formula  symmetry  system  experiment  method  remark  result
scandium gallium aluminum sulfide (ScGa$_{2}$AlS$_{6}$)  No. 146  -  -  GGA-PBE  -  directionally averaged hole effective mass (harmonic mean) 0.889 m_0
BaSrTi2O6  Amm2  -  -  rev-vdW-DF2  doubtful  directionally averaged hole effective mass (harmonic mean) 1.139 m_0
magnesium cobalt oxide (MgCoO$_{2}$)  No. 47  -  -  AM05  -  net magnetization 0.00 μ_B/atom
1T-HfSe$_{2}$  -  -  -  PBE+D3(BJ)  -  V/N 24.2 Å^3/atom
Ga3AlP3Sb  Pmm2  -  -  GFN1-xTB (tight binding)  -  V/N 23.6 Å^3/atom
Zr5TiN6  Pmmm  -2% biaxial strain in the (001) plane  -  rSCAN  -  DOS within ~0.4 eV of E$_{F}$ 0.335 states/eV per atom
HfOS  No. 198  -  -  GGA-PBEsol  without LO-TO splitting  top zone-centre optical mode 606 1/cm
Eu-Pt-Al compound Eu$_{6}$Pt$_{13}$Al$_{4}$  No. 229  -  -  PBE+U  -  maximum spin magnetic moment on a single atom 6.690 Bohr magnetons
Au5Sn  R32  -  formation enthalpy -34.8 kJ/mol (ζ′, hcp)  DFT-LDA  -  ΔH$_{f}$ -0.06 eV atom⁻¹
tin lead oxide (SnPb$_{3}$O$_{4}$)  No. 107  +1.2% biaxial strain in the (001) plane  -  rev-vdW-DF2  -  unit-cell parameter a 5.695 angstrom; c 9.834 angstrom; volumetric mass density 8.374 g/cm^3; mean nearest-neighbour distance 2.276 angstrom; min. O–1NN distance 2.225 angstrom; distance from O to its farthest first-shell neighbor 2.366 angstrom
indium fluoride (InF$_{3}$)  No. 167  at 15 GPa  InF3 (R-3c) at ambient pressure: band gap 8.2 eV  GGA-PBEsol  -  calculated VBM–CBM gap 4.33 eV
lead tin cadmium telluride (PbSnCdTe$_{3}$)  No. 107  -  -  GGA-PBE  -  DOS within ~0.2 eV of E$_{F}$ 0.158 states/eV per atom
rock-salt GeC  Fm-3m  -3% biaxial strain in the (001) plane  -  LAK  -  DOS within ~0.2 eV of E$_{F}$ 0.348 states/eV per atom; average Fermi velocity 6.615 10⁵ m/s; elastic strain energy 20.97 meV/atom; average in-plane stress (tensile positive) -11.31 GPa
W  -  -  volume 15.85 Å³/atom (diffraction)  r²SCAN  -  V/N 16.0 Å^3/atom
Si$_{2}$CGe  No. 31  -  -  GGA-PBEsol  -  unit-cell parameter a 3.299 angstrom; lattice constant b 6.399 angstrom; c 5.578 angstrom; volumetric mass density 3.972 g/cm^3; mean nearest-neighbour distance 2.029 angstrom; min. C–1NN distance 1.919 angstrom
barium zirconium titanium oxide (Ba$_{2}$ZrTiO$_{6}$)  No. 25  +3% biaxial strain in the (001) plane, other dimensions held  -  DFT-LDA  -  elastic strain energy 28.58 meV/atom; average in-plane stress (tensile positive) 10.91 GPa
molybdenum tantalum niobium carbide (MoTa$_{2}$NbC$_{4}$)  No. 25  at 5 GPa  -  PET-OMAD-S (machine-learned potential)  -  V/N 10.8 Å^3/atom
Ag$_{2}$CuClBr$_{2}$  No. 156  -  -  HSE  -  calculated minimum direct energy gap 1.784 eV
InAlAsSb  No. 156  +1.5% biaxial strain in the (10-10) plane  -  r²SCAN+D4  -  V/N 29.2 Å^3/atom
10H-SiC  No. 156  +3.6% uniaxial strain along [1-100]  -  Tersoff (force field)  -  elastic strain energy 18.27 meV/atom; stress along the uniaxial loading direction (positive for tension) 15.61 GPa
silver copper chloride (AgCuCl$_{2}$)  No. 123  -  -  SevenNet-l3i5 (machine-learned potential)  -  V/N 19.8 Å^3/atom
SnSiO$_{4}$  No. 5  +2% biaxial strain in the (010) plane  -  DFT-LDA  -  calculated minimum direct energy gap 3.007 eV
WMoS2Se2  P-6m2  at 2 GPa  -  PBE+D3(BJ)  -  relative volume variation -3.297 %
GaBNP  No. 187  +1.2% biaxial strain in the (0001) plane  -  CHGNet 0.3.0+D3(BJ) (machine-learned potential)  -  elastic strain energy 5.699 meV/atom; average in-plane stress (tensile positive) 4.540 GPa